Simulation summary

Experimentally, BiTaO4 (Pnna) has a volume of 13.72 Å³/atom (diffraction). When bismuth orthotantalate in Cmmm, #65 is calculated with GGA-PBE, the volume per atom is 14.5 Å3/atom. We ran WC on Pd2Ag3 in P4/mmm and found that its average DOS within approximately ±0.2 eV of the Fermi level is 0.305 states/eV per atom. When SbI3Cl8 in P-1, #2 is calculated with PBE+D3(BJ), the lowest zone-center optical phonon frequency (negative if imaginary) is 37.85 1/cm. When Sn2GeSe3 in P-3m1, #164 (-1.5% biaxial strain in the (10-10) plane) is calculated with GGA-PBEsol, the volume per atom is 24.2 Å3/atom. When NiTiGe2Si2 in F222, #22 is calculated with SevenNet-0 (machine-learned potential), the volume per atom is 14.5 Å3/atom. When PbGeCTe in R3m, #160 is calculated with DFT-LDA, the volume per atom is 21.0 Å3/atom. We ran PBE+D3(BJ) on antimony selenide iodide in Pnma, #62 and found that its electron effective mass is 0.26 m_0. We ran GGA-PBEsol on Si2GeO6 in C222 (+1.5% biaxial strain in the (100) plane) and found that its energy relative to the unstrained structure is 3.161 meV per atom and its mean in-plane stress (negative in compression) is 2.409 GPa. We ran PBE+D3(BJ) on W2Nb2S7Se in P3m1, #156 (-1.5% uniaxial strain along [1-100]) and found that its volume per atom is 18.1 Å3/atom. We ran MACE-MPA-0+D3(BJ) (machine-learned potential) on indium(II) telluride in P63/mmc, #194 and found that its shear modulus (VRH average) is 11.87 GPa, its isotropic Young's modulus in the Voigt–Reuss–Hill (VRH) scheme is 30.35 GPa, its elastic stiffness constant C11 is 49.74 GPa, its elastic stiffness constant C12 is 20.17 GPa, its elastic stiffness constant C13 is 10.62 GPa and its elastic stiffness constant C33 is 31.64 GPa. We ran GGA-PBE on PtMg2Li in Fm-3m, #225 (+1% biaxial strain in the (001) plane) and found that its average DOS within approximately ±0.2 eV of the Fermi level is 0.374 states/eV per atom, its mean carrier speed at the Fermi energy is 8.094 10⁵ m/s, its energy relative to the unstrained structure is 0.775 meV per atom and its mean in-plane stress (negative in compression) is 0.829 GPa. When Sn2Cd2C3 in R3m, #160 is calculated with SevenNet-l3i5 (machine-learned potential), the ΔHf is 0.99 eV per atom. When Sr2VMoO6 in Fm-3m is calculated with r²SCAN (remark: not the ground state; doubtful), the crystal density is 5.854 g/cm³, the average nearest-neighbor distance ⟨dNN⟩ is 2.098 Å, the cell parameter a is 7.799 Å and the ⟨d⟩ from the V site to its 6 NNs is 1.928 Å. When nickelous carbonate in R-3c, #167 (+1.5% shear strain between [11-20] and [1-100]) is calculated with GGA-PBEsol, the magnetization M is 0.00 Bohr magnetons per atom. Measurements on unstrained LiI (Fm-3m) find a volume of 27.00 Å³/atom (diffraction). When cubic lithium iodide (-3% biaxial strain in the (001) plane) is calculated with DFT-LDA, the volume per atom is 23.4 Å3/atom. When Hf5SiN8 in I-4, #82 is calculated with GGA-PBE, the calculated VBM–CBM gap is 1.80 eV. We ran GGA-PBEsol on AuBiP2O7 in C2 and found that its calculated Eg (direct) is 3.224 eV. We ran PBEsol+D3(BJ) on Ga7InSe7S in P3m1, #156 (+2.25% shear strain between [1-100] and [0001]) and found that its calculated Eg (direct) is 0.802 eV. We ran GGA-PBEsol on Pb3La5Br in P63/mcm, #193 and found that its average DOS within approximately ±0.4 eV of the Fermi level is 0.866 states/eV per atom, its shear modulus (VRH average) is 31.13 GPa, its isotropic Young's modulus in the Voigt–Reuss–Hill (VRH) scheme is 78.48 GPa, its elastic stiffness constant C11 is 109.6 GPa, its elastic stiffness constant C12 is 41.73 GPa and its elastic stiffness constant C13 is 32.08 GPa. When a sheet of BN is calculated with HSE, the E_vac − E_CBM is 1.00 eV. When 2H-copper(I) gallium oxide (+1.6% biaxial strain in the (0001) plane, other dimensions held) is calculated with GGA-PBE, the average nearest-neighbor distance ⟨dNN⟩ is 1.921 Å, the shortest Ga–neighbor distance in the first coordination shell is 2.041 Å and the maximum distance from Ga to its first-shell neighbors is 2.041 Å. When Pb5CdS6 in Cmm2, #35 (on the lattice of CdSn5S6) is calculated with rev-vdW-DF2, the average nearest-neighbor distance ⟨dNN⟩ is 2.767 Å and the ⟨d⟩ from the Pb site to its 4 NNs is 2.927 Å. We ran mBJ on Ag2TaNbO6 in Amm2 (remark: doubtful) and found that its hole conductivity effective mass (directional harmonic mean) is 1.544 m_0. When Ni2GeSi in Pmc21, #26 (-0.5% biaxial strain in the (010) plane) is calculated with GGA-PBEsol, the calculated VBM–CBM gap is 0.00 eV. We ran SevenNet-l3i5 (machine-learned potential) on Hf4C3N in R-3m, #166 and found that its volume per atom is 12.4 Å3/atom. When BaGa2O4 in Cc is calculated with GGA-PBEsol, the electron effective mass is 0.36 m_0. Measurements on Si3N4 (P63/m) find a volume of 10.40 Å³/atom (295 K, diffraction). We ran SevenNet-0 (machine-learned potential) on beta-trisilicon tetranitride (started as P63/m) and found that its volume per atom is 10.6 Å3/atom. We ran MACE-MPA-0 (machine-learned potential) on Cu2CdSnO4 in P312 and found that its ΔHf is -1.15 eV per atom. When Bi4NO4Br in C2/m, #12 (-4.5% uniaxial strain along [010], other dimensions held) is calculated with PET-OMat-S+D3(BJ) (machine-learned potential), the energy relative to the unstrained structure is 17.12 meV per atom and the uniaxial tensile stress (negative in compression) is -7.044 GPa. When TaBiPb2O6 in P4/mmm, #123 is calculated with MACE-MPA-0 (machine-learned potential) (remark: without LO-TO splitting), the highest phonon wavenumber at q = 0 (without LO–TO splitting) is 759 1/cm. When Mn2SbP4 in Pnma, #62 is calculated with GGA-PBE, the ΔHf is -0.11 eV per atom. When Ti2SrCaO6 in Amm2, #38 is calculated with GGA-PBEsol, the crystal density is 4.541 g/cm³, the average nearest-neighbor distance ⟨dNN⟩ is 2.012 Å, the cell parameter a is 7.716 Å, the lattice parameter b is 5.479 Å, the c lattice constant is 5.526 Å and the ⟨d⟩ from the Ca site to its 12 NNs is 2.739 Å.